We ran r2SCAN on Y3LuS4Te2 (space group No. 2) (P-1-ordered, unlike-pair fraction 36%) and found that its ρ is 4.603 g cm⁻³, its mean distance to the closest neighbouring atom is 2.766 Å, its lattice parameter a is 7.502 Å, its cell length b is 8.338 Å and its c is 10.64 Å.

We ran WC on CoPtO3 (space group No. 65) and found that its N(E) within ~0.2 eV of EF is 0.527 states/eV per atom, its spin polarisation of the electronic states near the Fermi level is -81.35 % and its maximum site-projected spin moment is 2.557 μB.

We ran PBEsol on HfTiZr4Si4 (space group P4/m) (-1% biaxial strain in the (001) plane) and found that its volume per atom is 17.4 A^3/atom.

We ran LDA on Hf3RuRh2 (space group No. 123) and found that its N(E) within ~0.2 eV of EF is 0.791 states/eV per atom.

When MgLa2Te4 (space group R-3m) is calculated with HSE06+D3(BJ), the calculated min. direct gap is 2.451 eV.

We ran r2SCAN on NbV5 (space group No. 164) (-1% [0001] uniaxial strain) and found that its N(E) within ~0.2 eV of EF is 1.512 states/eV per atom, its E(ε) − E(0) is 0.221 meV atom⁻¹ and its uniaxial tensile stress (negative in compression) is -0.916 GPa.

We ran PBEsol on CaZnOS (space group No. 36) and found that its volume per atom is 17.0 A^3/atom.

Measurements on Sr2VO4 (I4/mmm) find a band gap of 0.2 eV (film, optical conductivity). We ran PBEsol+DMFT on α-Sr2VO4 (space group I4/mmm) (-1.5% biaxial strain in the (100) plane) and found that its calculated VBM–CBM gap is 0.00 eV.

We ran PBEsol on La2NiPdZn (space group No. 44) and found that its heat of formation is -0.50 eV per atom.

When ordered Hf0.75Zr0.25O2 (space group No. 115) (biaxially strained by -1% in the (110) plane) is calculated with PBEsol (remark: without LO-TO splitting), the highest phonon wavenumber at q = 0 (without LO–TO splitting) is 675 cm⁻¹.

We ran r2SCAN on Y2Ag6Al (space group No. 12) and found that its mean first-shell distance ⟨R⟩ for the Ag site is 2.950 Å.

When BaIrGa6 (space group P4/mmm) is calculated with r2SCAN, the heat of formation is -0.49 eV per atom.

When HfCrRuAl (space group No. 216) (biaxially strained by +1.6% in the (111) plane) is calculated with WC (remark: doubtful: the k-mesh, or the interpolation on it, may be too coarse), the net magnetization is 0.75 μ_B/atom.

We ran HSE06 on Mg3TaS4 (space group No. 65) and found that its N(E) within ~0.2 eV of EF is 0.243 states/eV per atom.

We ran r2SCAN+SOC on MgTiRh4Zn2 (space group No. 119) (remark: doubtful: it includes the strain energy of another functional's geometry) and found that its total energy with respect to the P4/mmm configuration with 100% unlike-atom pairs is 12.63 meV atom⁻¹.

When VTi2Si2C5 (space group No. 156) (biaxially strained by +1.5% in the (11-20) plane) is calculated with MACE-MPA-0 (machine-learned potential), the E(ε) − E(0) is 4.090 meV atom⁻¹ and the mean biaxial stress (tension positive) is 3.673 GPa.

We ran PBEsol+DMFT on FeNi3 (space group No. 123) (remark: not the ground state) and found that its maximum PM-phase persistent d-shell moment is 2.514 μB and its largest equal-time local magnetic moment of any d shell is 2.740 μB.

When ordered Sc0.5Ga0.25Al0.25N (space group No. 82) (+3% [110] uniaxial strain) is calculated with r2SCAN-L, the calculated min. direct gap is 3.090 eV.

We ran HSE06 on Rb3ErV2O8 (space group No. 164) (biaxially strained by +1.2% in the (11-20) plane) (remark: not the ground state) and found that its calculated VBM–CBM gap is 4.96 eV.

When RbGeTe2 (space group No. 140) is calculated with r2SCAN, the volume per atom is 34.9 A^3/atom.

We ran LDA on L21 MnCo2Al (biaxially strained by -0.75% in the (001) plane) and found that its orbital magnetic moment of the most magnetic element is 0.026 μB.

We ran LDA on D022 NbAl3 (biaxially strained by +2% in the (110) plane) and found that its N(E) within ~0.2 eV of EF is 0.167 states/eV per atom, its average Fermi velocity is 2.894 10⁵ m/s, its E(ε) − E(0) is 12.66 meV atom⁻¹ and its mean biaxial stress (tension positive) is 6.435 GPa.

When Pd3Ni13 (space group No. 187) is calculated with PBEsol, the N(E) within ~0.4 eV of EF is 1.572 states/eV per atom, the spin polarisation of the electronic states near the Fermi level is -63.59 % and the maximum site-projected spin moment is 0.716 μB.

When Ga2In4As3Sb3 (space group P3m1) is calculated with r2SCAN, the shear modulus (VRH average) is 27.16 GPa, the Young's modulus E in the Hill approximation is 69.05 GPa, the elastic tensor component C11 is 88.49 GPa, the elastic tensor component C12 is 30.43 GPa, the elastic tensor component C13 is 27.73 GPa and the elastic tensor component C33 is 105.2 GPa.